Q: What does HSE06 give for B₂PSb (R3m) (+4.5% biaxial strain in the (0001) plane)?
A: The theoretical energy band gap is 1.20 eV.

Q: What does WC give for SrRhGa₆ (P4/mmm)?
A: The heat of formation is -0.48 eV per atom.

Task: estimate the RS-DDH result for KLaO₂ (P6₃/mmc).
Answer: theoretical energy band gap 6.28 eV

Q: What does LDA give for Mg2NBr (R-3m)?
A: The bulk modulus is 88 GPa.

Task: estimate the PET-MAD-S 1.6 (machine-learned potential) result for Bi₃Sb₂S (P3̄m1).
Answer: Voigt–Reuss–Hill shear modulus 24.75 GPa, Young's modulus (Voigt–Reuss–Hill average) 65.50 GPa, C11 98.39 GPa, C12 41.61 GPa, C13 50.24 GPa and C33 77.21 GPa

Q: What does r²SCAN+D4 give for zinc-blende InN (-2.4% uniaxial strain along [111])?
A: The E_strained − E_unstrained is 5.951 meV per atom and the applied uniaxial stress (σ > 0 for tension) is -4.963 GPa.

Q: What does r²SCAN+rVV10 give for ε-MoO₃ (+1.5% uniaxial strain along [001]) (remark: without LO-TO splitting)?
A: The highest phonon wavenumber at q = 0 (without LO–TO splitting) is 1050 1/cm.
In experiments on unstrained MoO3 (Pnma), the highest zone-centre phonon is 996 cm⁻¹ (298 K, b_u Mo-O stretch, infrared).

Task: estimate the HSE06 result for CsScO₂ (P4/nmm).
Answer: theoretical energy band gap 5.09 eV

Q: What does PBEsol give for NbAl (Cm)?
A: The electron-phonon resistivity at 300 K is 114.9 micro-ohm cm.

Q: What does HSE06+D3(BJ) give for Hf₃S₃Se₂Te (Cm)?
A: The theoretical energy band gap is 0.64 eV.

Q: What does HSE06 give for gamma-Si₃N₄ (Fd3̄m) (+3% biaxial strain in the (111) plane)?
A: The cell length a is 7.850 angstrom, the density ρ is 3.856 g/cm^3, the mean nearest-neighbor separation is 1.828 angstrom, the minimum first-shell distance around Si is 1.769 angstrom, the distance from Si to its farthest first-shell neighbor is 1.909 angstrom and the out-of-plane strain normal to (111) is -0.644 %.
In experiments on unstrained Si3N4 (γ (cubic spinel), Fd-3m), a = 7.734 Å (synchrotron radiation). In experiments on unstrained Si3N4 (γ, spinel, Fd-3m), the density is 4.03 g/cm³.

Task: estimate the HSE06+D3(BJ) result for SnTeS4 (P2/m).
Answer: theoretical minimum direct energy gap 1.679 eV

Task: estimate the vdW-DF2 result for NbF₄ (I4/mmm).
Answer: average volume per atom 14.1 Å^3/atom

Task: estimate the LDA result for Mg₂C (Fm3̄m) (+2.25% biaxial strain in the (110) plane).
Answer: average volume per atom 13.3 Å^3/atom

Task: estimate the HSE06 result for CsNaPH (P3m1).
Answer: theoretical energy band gap 1.84 eV

Q: What does MACE-MPA-0 (machine-learned potential) give for Ti₂Ag₂C (R3̄m)?
A: The C44 is 37.64 GPa, the ν (Hill average) is 0.321, the speed of sound (longitudinal, polycrystalline) is 4.754 km s⁻¹, the polycrystalline transverse sound velocity is 2.441 km s⁻¹ and the θD^el is 329.1 K.

Q: What does r2SCAN give for Ca₄Sn₃As₅ (Cm)?
A: The mean interatomic distance between tin and its 12 nearest neighbouring atoms is 3.356 angstrom and the mean interatomic distance between arsenic and its 12 nearest neighbouring atoms is 3.350 angstrom.

Q: What does r2SCAN give for TaTi₅C₄Si₂ (P3m1)?
A: The heat of formation is -0.93 eV per atom.

Task: estimate the HISS result for Na2BaSrSb2 (P-4m2) (on the lattice of Na2BaSrAs2).
Answer: lowest zone-centre optic mode frequency (negative when imaginary) 58.84 1/cm

Q: What does HSE06 give for Y₂LiSi₂ (P4/mbm)?
A: The heat of formation is -0.73 eV per atom.

Task: estimate the r²SCAN+D3(BJ) result for AlPS₄ (P222).
Answer: lowest zone-centre optic mode frequency (negative when imaginary) 36.33 1/cm

Q: What does BEEF-vdW give for CoFBr (P21/m)?
A: The net magnetization is 1.00 μB/atom.

Task: estimate the r2SCAN result for rock-salt CaO (+1.6% biaxial strain in the (111) plane, other dimensions held).
Answer: theoretical minimum direct energy gap 4.559 eV
Experimentally, unstrained CaO (Fm-3m) has a smallest direct gap of 7.08 eV (assigned to Γ though others put the least direct gap at X, at an unstated temperature).

Task: estimate the PET-OMat-S (machine-learned potential) result for ZrTa₂C (Cmmm) (remark: without LO-TO splitting).
Answer: highest phonon wavenumber at q = 0 (without LO–TO splitting) 700 1/cm

Task: estimate the HSE06 result for LuNi (Pm-3m).
Answer: near-Fermi-level density of states (DOS, window half-width ≈ 0.2 eV) 0.455 states/eV per atom and average vF 9.172 10⁵ m/s

Q: What does PBEsol give for In₄AlAs₅ (I4̄m2)?
A: The C44 is 37.10 GPa, the ν (Hill average) is 0.292, the estimated Vickers hardness (empirical correlation) is 4.253 GPa, the speed of sound (longitudinal, polycrystalline) is 4.260 km s⁻¹, the polycrystalline transverse sound velocity is 2.310 km s⁻¹ and the θD^el is 255.5 K.

Q: What does PBEsol give for Cu₂InGaSe₂Te₂ (C2) (+3% biaxial strain in the (001) plane)?
A: The lowest zone-centre optic mode frequency (negative when imaginary) is 55.03 1/cm.

Q: What does PBEsol give for TiRh4 (I4/m)?
A: The ab-plane ρ × λ is 11.96 10⁻¹⁶ Ω m², the ρλ figure of merit for c-axis transport is 12.93 10⁻¹⁶ Ω m², the ν (Hill average) is 0.285, the speed of sound (longitudinal, polycrystalline) is 6.269 km s⁻¹, the polycrystalline transverse sound velocity is 3.436 km s⁻¹ and the θD^el is 476.1 K.

Task: estimate the PBEsol result for Hf3NbBi2P2 (P3m1).
Answer: heat of formation -0.78 eV per atom

Q: What does PBEsol give for antiperovskite Sr₃SnO (remark: without LO-TO splitting)?
A: The highest phonon wavenumber at q = 0 (without LO–TO splitting) is 248 1/cm.

Q: What does evGW0@PBEsol give for ZrTiO₄ (C2) (+3% biaxial strain in the (001) plane)?
A: The theoretical minimum direct energy gap is 5.770 eV.
Experiment gives unstrained ZrTiO4 (alloy, Pbcn) a band gap of 3.65 eV (diffuse reflectance at room temperature).

Q: What does PBEsol+D3 give for CsRbIn2Br6 (Cm) (remark: doubtful)?
A: The harmonic mean of the directional hole effective masses is 1.562 m0.